| compound | symmetry | method | remark | result | measured |
|---|---|---|---|---|---|
| alpha-GeTe | - | r2SCAN+rVV10 | - | formation energy from the elements -0.04 eV per atom | formation enthalpy -49.5 kJ/mol (powder, 298 K) |
| tetragonal V₅Ge₃ | No. 140 | MACE-MPA-0 (a learned potential that was trained on PBE), at its own relaxed structure and not DFT's | - | formation energy from the elements -0.35 eV per atom | formation enthalpy -331.8 kJ/mol (tetragonal, 298 K) |
| monoclinic Li(H₂SeO₃)(HSeO₃) | No. 7 | revPBE+D3 | - | cell parameter a 5.461 angstrom; b 7.887 angstrom; cell length c 7.102 angstrom; unit cell parameter beta 122.05 degrees | - |
| chalcopyrite CuGaS₂ | No. 122 | revPBE | - | total (electronic + ionic) dielectric constant 11.7 | static permittivity 7.6 |
| pyrite-type OsSe₂ | - | r2SCAN+D4 | - | cell parameter a 5.997 angstrom | a = 5.946 Å (diffraction) |
| monoclinic ZrO2 | P21/c | BLYP | - | formation energy from the elements -3.57 eV per atom | formation enthalpy -1100.6 kJ/mol, or -3.8023 eV/atom (monoclinic, 298 K) |
| cubic Cs | No. 229 | RPBE | - | total magnetic moment per atom 0.00 Bohr magnetons per atom | - |
| orthorhombic Fe₃Al₂Si₄ | No. 63 | r2SCAN+D3 | - | formation energy from the elements -0.30 eV per atom | - |
| antifluorite Li2S | Fm-3m | BEEF-vdW, with its ensemble's spread | - | formation energy from the elements -1.41 eV per atom | formation enthalpy -441.4 kJ/mol (298 K) |
| scheelite SrWO₄ | - | r2SCANh | - | calculated E_g^dir 5.90 eV | - |
| orthoferrite YbFeO₃ | No. 62 | BLYP | - | Yb spin magnetic moment m_s 0.53 μB; Fe spin magnetic moment m_s 2.62 μB | - |
| DyVO4 | I41/amd | MS2 | - | incompressibility 143 GPa | bulk modulus 140 GPa (from the elastic constants) |
| columbite NiNb₂O₆ | - | DFT-PBEsol | - | volume 10.9 A^3/atom | volume 11.16 Å³/atom (diffraction) |
| zinc-blende BeS | - | hybrid DFT (HSE06) | - | calculated E_g^dir 6.80 eV | - |
| B4C | Cm | AM05 | - | volume 7.2 A^3/atom | - |
| dolomite CaMg(CO₃)₂ | - | revPBE+D3 | of the electrons alone, at long wavelengths | n 1.66; double refraction 0.190 | refractive index 1.6 (dolomite, average index), size of the birefringence 0.179 (dolomite, at 589 nm) |